Calculations on HfGa2 [Cmcm] with PBEsol yield a density of states within about 0.2 eV of the Fermi energy of 0.516 states/eV per atom.
Calculations on Heusler AlTiNi2 with LDA yield a density of states within about 0.2 eV of the Fermi energy of 0.845 states/eV per atom and a mean magnitude of the group velocity on the Fermi surface of 3.063 10⁵ m/s.
Calculations on ZrAuAl [P63/mmc] with HSE06 yield a density of states within about 0.2 eV of the Fermi energy of 0.427 states/eV per atom, a polycrystalline shear modulus in the Voigt-Reuss-Hill approximation of 76.50 GPa, a modulus of elasticity (Hill average) of 193.4 GPa, an elastic stiffness c11 of 262.5 GPa, an elastic stiffness c12 of 90.73 GPa and an elastic stiffness c13 of 96.18 GPa.
With MN15-L, we obtain for SrAg5 [F-43m] a density of states within about 0.2 eV of the Fermi energy of 0.483 states/eV per atom.
With HISS, we obtain for rhombohedral Nb2N [No. 166] a density of states within about 0.2 eV of the Fermi energy of 0.471 states/eV per atom and a mean magnitude of the group velocity on the Fermi surface of 5.268 10⁵ m/s.
Experiment gives Sr2Cr3As2O2 (I4/mmm) at ambient pressure an ordered moment of 2.68 μB (for Cr, neutron powder diffraction). Calculations on Sr2Cr3As2O2 [I-4m2] (at 4 GPa) with HISS yield a density of states within about 0.2 eV of the Fermi energy of 0.193 states/eV per atom, a spin polarization P close to the Fermi level of 2.95 % and a largest on-site spin moment of 3.813 μ_B.
With r2SCAN+D3(BJ), we obtain for monoclinic TiZr2Se4Te2 [No. 12] a density of states within about 0.2 eV of the Fermi energy of 0.214 states/eV per atom.
With LAK, we obtain for Zn2LaSi2 [P4/mmm] a density of states within about 0.2 eV of the Fermi energy of 0.263 states/eV per atom.
With HSE06, we obtain for rhombohedral ReB3 [No. 166] a density of states within about 0.2 eV of the Fermi energy of 0.251 states/eV per atom.
With rMS-RPBEl, we obtain for tetragonal In3NiLa [No. 119] a density of states within about 0.2 eV of the Fermi energy of 0.627 states/eV per atom.
Calculations on hexagonal AlAuCu6 [No. 187] with HISS (remark: doubtful) yield a density of states within about 0.2 eV of the Fermi energy of 0.159 states/eV per atom.
Calculations on tetragonal GaCuZn4As [No. 123] with r²SCAN yield a density of states within about 0.2 eV of the Fermi energy of 0.331 states/eV per atom.
With r²SCAN, we obtain for orthorhombic MoRuTi2N2 [No. 44] a density of states within about 0.2 eV of the Fermi energy of 0.352 states/eV per atom, a ħω_p (directional average) of 3.290 eV and a mean ρ_0 × λ over crystal directions of 17.77 10⁻¹⁶ Ω m².
With r²SCAN, we obtain for D019 SnNi3 (+0.8% biaxial strain in the (10-10) plane) a density of states within about 0.2 eV of the Fermi energy of 0.585 states/eV per atom, an E(ε) − E(0) of 1.653 meV atom⁻¹ and an avg. in-plane stress (+ = tension) of 2.548 GPa.
Calculations on IrAl7 [Cmmm] with r2SCAN+rVV10 yield a density of states within about 0.2 eV of the Fermi energy of 0.308 states/eV per atom.
With LDA, we obtain for orthorhombic AgCu2 [No. 63] (on the lattice of Cu2In) a density of states within about 0.2 eV of the Fermi energy of 0.317 states/eV per atom.
With PBEsol, we obtain for AgGe2SiP4 [Fmm2] a density of states within about 0.2 eV of the Fermi energy of 0.180 states/eV per atom, a polycrystalline shear modulus in the Voigt-Reuss-Hill approximation of 35.22 GPa, a modulus of elasticity (Hill average) of 91.30 GPa, a VRH Poisson's ratio of 0.296, a polycrystalline longitudinal sound velocity of 5.377 km/s and a polycrystalline transverse sound velocity of 2.894 km/s.
With HSE06, we obtain for trigonal TiTaSi2C4 [No. 156] a density of states within about 0.2 eV of the Fermi energy of 0.221 states/eV per atom.
Experiment gives unstrained Mn3Ge (D0_22, I4/mmm) an ordered moment of 1.9 μB (for Mn, 298 K, composition Mn3.4Ge, site II). With EV93, we obtain for tetragonal Mn3Ge [No. 139] (-0.5% biaxial strain in the (100) plane) (remark: not the ground state) a density of states within about 0.2 eV of the Fermi energy of 0.545 states/eV per atom, a mean magnitude of the group velocity on the Fermi surface of 3.022 10⁵ m/s, a spin polarization P close to the Fermi level of -29.95 % and a largest on-site spin moment of 1.981 μ_B.
With PBEsol, we obtain for tetragonal Sn3CuBa [No. 107] a density of states within about 0.2 eV of the Fermi energy of 0.270 states/eV per atom, a polycrystalline shear modulus in the Voigt-Reuss-Hill approximation of 25.63 GPa, a modulus of elasticity (Hill average) of 66.65 GPa, an elastic stiffness c11 of 80.37 GPa, an elastic stiffness c12 of 52.36 GPa and an elastic stiffness c13 of 36.07 GPa.
With optB86b-vdW, we obtain for Ba4PO [P2/m] a density of states within about 0.2 eV of the Fermi energy of 0.940 states/eV per atom.
Calculations on cubic GaZnRhMg [No. 216] with optB88-vdW yield a density of states within about 0.2 eV of the Fermi energy of 0.397 states/eV per atom and a mean magnitude of the group velocity on the Fermi surface of 7.967 10⁵ m/s.
With r²SCAN, we obtain for trigonal Sc3Te2Se [No. 164] (-1.5% uniaxial strain along [0001]) a density of states within about 0.2 eV of the Fermi energy of 0.736 states/eV per atom, an E(ε) − E(0) of 1.016 meV atom⁻¹ and a uniaxial tensile stress (negative in compression) of -0.956 GPa.
Calculations on TlSiTe3 [P-31m] with r2SCAN+SOC yield a density of states within about 0.2 eV of the Fermi energy of 0.283 states/eV per atom.